DFT results

* Cu2Mg [Fd-3m, no. 227]: r²SCAN mean atomic volume 14 Å³/atom; vs experiment: volume = 14.42 Å³/atom (diffraction)
* NbTaHf2N4 [Pmm2, no. 25]: optB88-vdW density of states within about 0.2 eV of the Fermi energy 0.298 states/eV per atom
* CuLiHBr [P3m1, no. 156]: PET-MAD-S 1.6 (machine-learned potential) (remark: without LO-TO splitting) maximum zone-center phonon frequency (no LO-TO splitting) 1006 cm⁻¹
* tungsten dinitride (WN2) [P63/mmc, no. 194]: GGA-PBE cell parameter a 2.931 Å, lattice constant c 7.794 Å, crystal density 12.13 g/cc, mean nearest-neighbour (NN) spacing 1.640 Å; vs experiment: WN2 (phase not stated): density = 7.7 g/cm³ (298 K)
* BiSbSeTe2, sheet, +2% biaxial strain in its plane: PBE+D3(BJ) calculated band gap 0.6 eV
* TaK2SbO6 [P4/mmm, no. 123], uniaxially strained by +3% along [110], zero transverse strain: r²SCAN mean nearest-neighbour (NN) spacing 2.165 Å, shortest O–X distance (X in the first shell) 1.979 Å, maximum distance from O to its first-shell neighbors 2.023 Å
* BaSr2O3 [P-3m1], -1% uniaxial strain along [0001]: GW (G0W0@PBE) calculated minimum direct band gap 4.193 eV
* indium triphosphide (InP3) [R-3m, no. 166]: GGA-PBE mean atomic volume 21 Å³/atom; vs experiment: volume = 19.79 Å³/atom (diffraction)